DFT results

Crystal	Space group	Case	Theory	Remark	Result	measured
ScB3N4	Pmm2	-	PBE+D3(BJ)	-	volume 10.0 Å³ per atom	-
RuN	F-43m	-	DFT-LDA	-	density of states within about 0.2 eV of the Fermi level 0.627 states/eV per atom; mean Fermi velocity 4.467 10⁵ m/s	-
cubic ZrO2	-	-	DFT-LDA	-	calculated band gap 3.30 eV	band gap 5.8 eV (cubic fluorite, indirect)
Pb2ScNbO6	Pmm2	-	GGA-PBE	doubtful: it includes the strain energy of another functional's geometry	formation energy -2.30 eV per atom	-
WSbI	P-6m2	with the lattice vectors of WAsI	r2SCAN meta-GGA	-	density of states at the Fermi level 0.921 states/eV per atom	-
ferroelectric LiNbO3	-	-	PET-OMAD-S (machine-learned potential)	-	volume 10.5 Å³ per atom	volume 10.62 Å³/atom (293 K, diffraction)
VF2Cl	P4/mmm	+1% biaxial strain in the (110) plane	GGA-PBE	-	lattice constant a 3.892 Å; lattice constant c 4.824 Å; density 2.828 g/cm³; mean distance to the nearest neighbour 2.062 Å; shortest distance from Cl to its first shell of neighbours 2.412 Å; longest distance from Cl to its first shell of neighbours 2.412 Å	-
Ag6InSn	P4/mmm	+2% uniaxial strain parallel to [001]	GGA-PBEsol	-	calculated band gap 0.00 eV	-
ordered Cd0.5Zn0.5I2	-	nanosheet	GGA-PBE	-	electron affinity 4.04 eV	-
WSeTe	-	nanosheet	PET-OMAD-S (machine-learned potential)	without LO-TO splitting	highest zone-center phonon 281 cm⁻¹	-
6H-SiC	P63mc	P63mc starting geometry	GFN1-xTB (tight binding)	-	energy relative to the R3m structure -4.74 meV/atom	-
AuScSe2	P3m1	biaxial ε_∥ = +2.4%, (11-20) plane	GGA-PBEsol	-	lowest optical phonon at the zone centre (negative if imaginary) 62.54 cm⁻¹	-